First-principles data

SG4 gives rhombohedral Ga3AlTe6 (R-3) a formation enthalpy of -0.2 eV atom⁻¹.
DFT-LDA gives orthorhombic AlPtRu (Cmcm) (remark: doubtful: it includes the strain energy of another functional's geometry) a formation enthalpy of -0.4 eV atom⁻¹.
PET-OMAD-S (machine-learned potential) predicts that CuPdAu7 (P-31c) has a formation enthalpy of 0.0 eV atom⁻¹.
GGA-PBEsol predicts that tetragonal SnPt2SrGe (P4/nmm) has a formation enthalpy of -0.8 eV atom⁻¹.
rev-vdW-DF2 predicts that In2Te5(II) (remark: doubtful: it includes the strain energy of another functional's geometry) has a formation enthalpy of -0.2 eV atom⁻¹. In the lab, In2Te5 (phase not stated) shows a formation enthalpy of -191.7 kJ/mol, or -0.2838 eV/atom.
r2SCAN meta-GGA predicts that rhombohedral TlYSe2 (R-3m) has a formation enthalpy of -1.6 eV atom⁻¹.
PET-OMat-S+D3(BJ) (machine-learned potential) gives BiInSe3 (R3m) a formation enthalpy of -0.5 eV atom⁻¹.
GGA-PBEsol predicts that cubic UCaBa2O6 (Fm-3m) has a formation enthalpy of -3.2 eV atom⁻¹. In the lab, UCaBa2O6 (perovskite type) shows a formation enthalpy of -3295.8 kJ/mol (298.15 K, solution calorimetry).
DFT-LDA gives tetragonal Cd2GaFe3 (P4/mmm) (remark: doubtful: it relaxed to a cell whose proportions differ from the given one's by over 8%) a formation enthalpy of 0.2 eV atom⁻¹.
r2SCAN meta-GGA predicts that orthorhombic CuMnSc2Ge4 (Amm2) (remark: doubtful: it includes the strain energy of another functional's geometry) has a formation enthalpy of -0.4 eV atom⁻¹.
DFT-LDA gives ZrCu2Sn (P63/mmc) (remark: doubtful: it includes the strain energy of another functional's geometry) a formation enthalpy of -0.3 eV atom⁻¹.
MACE-MPA-0 (machine-learned potential) predicts that tetragonal Pb4Ti5 (I4/mmm) has a formation enthalpy of 0.1 eV atom⁻¹.
DFT-LDA predicts that cubic SnBa6O8 (Fm-3m) has a formation enthalpy of -2.8 eV atom⁻¹.
r2SCAN meta-GGA gives tetragonal Sn2Al4IrCe (P4/mmm) a formation enthalpy of -0.5 eV atom⁻¹.
HSE06 hybrid DFT gives cubic ZrCu3LiTe4 (P-43m) a formation enthalpy of -0.7 eV atom⁻¹.
N12 gives NiCuAl2 (Cmme) a formation enthalpy of -0.4 eV atom⁻¹.
RPA@r²SCAN predicts that tetragonal NiV5Si2 (P-4m2) has a formation enthalpy of -0.4 eV atom⁻¹.
HSE06 hybrid DFT predicts that rhombohedral BiCuRb5Sb (R3m) has a formation enthalpy of -0.4 eV atom⁻¹.
TM gives AgAu2InSn2 (P-4m2) a formation enthalpy of -0.1 eV atom⁻¹.
PET-OMat-S (machine-learned potential) predicts that trigonal Cu3Al3SeS5 (P31m) has a formation enthalpy of -0.7 eV atom⁻¹.
r2SCAN meta-GGA predicts that tetragonal Pt4Cu3Co (P4/mmm) has a formation enthalpy of -0.2 eV atom⁻¹.
rMS-RPBEl predicts that Ru3RhPt2 (P3m1) (remark: doubtful: it includes the strain energy of another functional's geometry) has a formation enthalpy of 0.0 eV atom⁻¹.
GAM gives monoclinic Al3GaInSb5 (Cm) a formation enthalpy of 0.2 eV atom⁻¹.
PET-MAD-S 1.6+D3(BJ) (machine-learned potential) gives InGaCl6 (C2) a formation enthalpy of -1.4 eV atom⁻¹.
GGA-PBEsol predicts that TiCrN (P4/nmm) has a formation enthalpy of -1.3 eV atom⁻¹.
GGA-PBEsol gives Mn3Co4Ge (Cmcm) (remark: doubtful: it relaxed to a cell whose proportions differ from the given one's by over 8%) a formation enthalpy of -0.1 eV atom⁻¹.
RPA@r²SCAN gives monoclinic ZnAg2SiO4 (C2/m) a formation enthalpy of -1.5 eV atom⁻¹.
r²SCAN+D3(BJ) predicts that monoclinic ZrTeSe2 (Pm) has a formation enthalpy of -1.1 eV atom⁻¹.
GAM predicts that orthorhombic Ga2RuHf (Cmcm) (remark: doubtful: it includes the strain energy of another functional's geometry) has a formation enthalpy of -0.5 eV atom⁻¹.
HSE06 hybrid DFT gives monoclinic Zr2In2Se3S3 (Pm) a formation enthalpy of -1.0 eV atom⁻¹.
GGA-PBEsol predicts that orthorhombic Al5Ru3Ti (Imm2) has a formation enthalpy of -0.3 eV atom⁻¹.
r2SCAN meta-GGA gives Cu2ZnSnS4 (Ama2) a formation enthalpy of -0.6 eV atom⁻¹. Experimentally, Cu2ZnSnS4 (I-4) has a formation enthalpy of -468 kJ/mol, or -0.606 eV per atom (at 298 K, by reaction calorimetry from simple sulphides).